Simulation summary

wurtzite CdSe (P63mc, no. 186), -1% biaxial strain in the (10-10) plane by DFT (PBEsol) -> volume 27.9 Å³ per atom [measured: unstrained CdSe (P63mc): volume 28.05 Å³/atom (diffraction)]